C20H16Br2 (P-1), under biaxial strain of +1.6% in the (001) plane by r²SCAN+rVV10 (remark: doubtful) => mean electron effective mass 1.63 m_e
MnFe3Ga4 (P4/mmm) by AM05 => density of states within about 0.2 eV of the Fermi level 0.978 states/eV per atom, spin polarisation near the Fermi level -64.87 %, largest spin moment on one atom 2.214 μB
ordered Ga0.2Al0.8N (I4/m) by mBJ => calculated band gap 4.8 eV
WZrSiGe3 (C2) by PBEsol => formation energy -0.3 eV/atom
CIF3 (Cmc2_1), under biaxial strain of +0.75% in the (010) plane by HSEsol => calculated band gap 4.7 eV
Mg6SnSiNF (F-43m) by PET-MAD-S 1.6 (machine-learned potential) (remark: without LO-TO splitting) => highest zone-center phonon frequency 548 cm-1
Sr2UCdO6 (Fm-3m) by HSE06 => volume 15 Å³/atom
trigonal BaSi2 by HSE06 (remark: doubtful: it includes the strain energy of another functional's geometry) => formation energy -0.4 eV/atom; vs measured: BaSi2 (Pnma): formation enthalpy = -140 kJ/mol (powder, Knudsen effusion vapour pressures)
RuCo3CuAl3 (P4mm) by HSE06 => density of states within about 0.2 eV of the Fermi level 0.281 states/eV per atom, spin polarisation near the Fermi level -9.49 %, largest spin moment on one atom 2.174 μB
Cr2Ni2AgAu3 (Fmmm), on the lattice of Cr2Pd2AgAu3 by rVV10 => density of states within about 0.2 eV of the Fermi level 0.777 states/eV per atom, spin polarisation near the Fermi level 73.99 %, largest spin moment on one atom 3.550 μB
CsAsO2 (P3_121) by LDA => calculated band gap 1.7 eV
ilmenite-type MgGeO3, +1% uniaxial deformation along [0001], cell otherwise fixed by PBEsol => mean electron effective mass 0.33 m_e